Calculated properties

Task: estimate the HSE03 result for cubic Cu4As6N12O in #217.
Answer: net magnetization 0.17 Bohr magnetons per atom

Q: What does GGA-PBEsol give for cubic CaSnF6 in #225?
A: The average volume per atom is 18.8 Å3/atom.

Q: What does MS0 give for monoclinic Pb2SnZnS4 in #6?
A: The reciprocal of the direction-averaged inverse hole effective mass is 0.668 m0.

As measured, unstrained MnTe (P63/mmc) has a volume of 24.89 Å³/atom (diffraction).
Task: estimate the SevenNet-0 (machine-learned potential) result for wurtzite manganese telluride (under biaxial strain of -2% in the (10-10) plane) (remark: not the ground state).
Answer: average volume per atom 32.1 Å3/atom